DFT results

According to r²SCAN+rVV10, Al4PAsSb2 (space group Cm, No. 8) (remark: doubtful: it includes the strain energy of another functional's geometry) has an E_form of -0.40 eV per atom.
At the SevenNet-l3i5 (machine-learned potential) level, SnSiC2 (space group R3m, No. 160) shows an elastic constant C44 of 81.14 GPa.
At the r2SCAN level, Pb2K2CS (space group P3m1, No. 156) shows a density of states within about 0.2 eV of the Fermi energy of 0.837 states/eV per atom.
At the SevenNet-0 (machine-learned potential) level, zinc-blende CdSe (space group F-43m) shows a G_VRH of 12.88 GPa, a Hill-averaged Young's modulus of 35.28 GPa, an elastic constant C11 of 55.58 GPa, an elastic constant C12 of 39.68 GPa, an elastic constant C44 of 17.81 GPa and a polycrystalline Poisson's ratio ν (Hill average) of 0.369. In the lab, CdSe (F-43m) shows a Young's modulus of 53 GPa (film, on GaSb (211)B substrate, nanoindentation). In the lab, CdSe (P63mc) shows a shear modulus of 15 GPa (polycrystal, 298 K) and a Poisson's ratio of 0.37.
According to r2SCAN, a two-dimensional crystal of arsenic telluride (As2Te3) has an a of 4.019 Å, a unit cell dimension b of 10.29 Å, a ⟨dNN⟩ of 2.696 Å, a distance between the outermost atomic planes of 6.123 Å, a shortest As nearest-neighbour distance of 2.620 Å and a largest As–ligand distance in the first coordination shell of 2.987 Å.
According to PET-MAD-S 1.6 (machine-learned potential), L10 CuNi (space group P4/mmm) (+2% uniaxial strain along [100]) (remark: without LO-TO splitting) has a maximum zone-center phonon frequency (no LO-TO splitting) of 289 cm⁻¹.
According to PBE, scandium aluminum indium nitride (Sc3AlIn2N6) (space group C2/m, No. 12) (remark: doubtful) has an average electron effective mass of 0.30 m0.
According to LDA, a two-dimensional crystal of ZrHf2S2Se4 (+1.5% uniaxial strain in its plane, at right angles to a shortest lattice vector) (remark: doubtful) has an average electron effective mass of 0.41 m0.
According to PBEsol, ThCN (space group C2/m) (-2% biaxial strain in the (100) plane) (remark: without LO-TO splitting) has a maximum zone-center phonon frequency (no LO-TO splitting) of 1839 cm⁻¹.
At the r2SCAN level, the Ir-Cu-Al compound IrCuAl (space group C2/m, No. 12) (at 4 GPa) shows a largest Ir–ligand distance in the first coordination shell of 2.997 Å and a change in cell volume of -1.920 %.
According to PW91+U, manganese nickel fluoride (MnNiF4) (space group Cmmm, No. 65) (-2.4% uniaxial strain along [100]) has a highest spin moment of any atom of 4.438 Bohr magnetons.
According to HSE06@PBE, In2Ga3AlN6 (space group P3m1) has a theoretical electronic band gap of 1.49 eV.
According to PBE+rVV10L, zirconium molybdenum phosphide (ZrMoP2) (space group Imm2, No. 44) has a mean atomic volume of 16.3 Å^3/atom.
At the PBE0@PBE level, PbGeBr4 (space group C2/m, No. 12) shows a theoretical electronic band gap of 3.85 eV.
According to PBE, westerveldite (iron arsenide) (+1.2% shear strain between [001] and [100]) has a magnetic moment of 0.00 μB per atom.
At the PET-OMat-S (machine-learned potential) level, L12 MgAg3 shows a bulk elastic modulus of 75 GPa.
At the PBE level, α-cristobalite germanium dioxide (-0.8% biaxial strain in the (001) plane) shows an a of 5.038 Å, a c of 7.345 Å, a calculated density of 3.728 g/cm³, a ⟨dNN⟩ of 1.780 Å, a shortest Ge nearest-neighbour distance of 1.780 Å and a largest Ge–ligand distance in the first coordination shell of 1.784 Å. In experiments on unstrained GeO2 (rutile, P42/mnm), the density is 6.277 g/cm³. In experiments on unstrained GeO2 (α-cristobalite type, P41212), a = 4.99, c = 7.06 Å.
According to PBEsol, t-zirconia (+2.25% shear strain between [110] and [001]) has an average electron effective mass of 0.77 m0.
At the PBE level, the Zn-Bi compound Zn3Bi2 (space group Pn-3m, No. 224) (at 3 GPa) shows a theoretical electronic band gap of 0.00 eV.
According to PBE, TiHfN2O (space group Cm, No. 8) (remark: doubtful) has an average electron effective mass of 1.46 m0.
At the PBE level, Pt4NaKSe3S3 (space group Cm, No. 8) (+0.8% biaxial strain in the (001) plane) shows an a of 12.81 Å, a unit cell dimension b of 7.381 Å, a c of 7.569 Å, a calculated density of 6.673 g/cm³, a ⟨dNN⟩ of 2.519 Å and a shortest Na nearest-neighbour distance of 3.050 Å.
According to EAM (force field), the Ti-W-Co compound TiWCo6 (space group P4/mmm, No. 123) (+2.25% biaxial strain in the (001) plane, other dimensions held) has a strain energy of 13.12 meV/atom and a mean in-plane stress σ∥ (positive = tensile) of 7.191 GPa.
At the PBEsol level, zinc-blende aluminum phosphide (-3% biaxial strain in the (110) plane, other dimensions held) shows a theoretical minimum vertical band gap of 3.326 eV. In the lab, unstrained AlP (zincblende, F-43m) shows a smallest direct gap of 3.62 eV (298 K).
At the r2SCAN level, zirconium tungsten silicide (ZrW3Si4) (space group Cmc2_1, No. 36) (on the lattice of ZrTi3Si4) shows a density of states within about 0.4 eV of the Fermi energy of 0.564 states/eV per atom.
At the optB88-vdW level, α-Sn (space group Fd-3m) shows a density of states within about 0.2 eV of the Fermi energy of 0.095 states/eV per atom.
At the LDA (VWN) level, strontium magnesium chloride (SrMgCl4) (space group R-3m, No. 166) shows a theoretical minimum vertical band gap of 4.009 eV.
At the PBE level, lithium tin molybdenum oxide (Li2SnMoO6) (space group R3, No. 146) shows an a of 5.187 Å, a c of 13.79 Å, a calculated density of 5.031 g/cm³ and a ⟨dNN⟩ of 1.948 Å.
According to revPBE, the Zn-Cu compound ZnCu2 (space group I4/mmm, No. 139) (+2% biaxial strain in the (001) plane) has a density of states within about 0.2 eV of the Fermi energy of 0.306 states/eV per atom, an average Fermi velocity of 11.38 10⁵ m/s and a mean in-plane stress σ∥ (positive = tensile) of 0.206 GPa.
At the r2SCAN level, YGa3Al4N8 (space group Cm) shows an average electron effective mass of 0.26 m0.
According to vdW-DF-C09, AgHV2O6 (space group R3, No. 146) has an E_form of -1.84 eV per atom.
At the AM05 level, HfSTe (space group P3m1, No. 156) (-1% uniaxial strain along [11-20]) shows a density of states within about 0.2 eV of the Fermi energy of 0.241 states/eV per atom and an average Fermi velocity of 4.106 10⁵ m/s.
At the PBE level, δ-AuSn (space group P63/mmc) shows a mean atomic volume of 24.1 Å^3/atom. As measured, it has a volume of 22.35 Å³/atom (diffraction).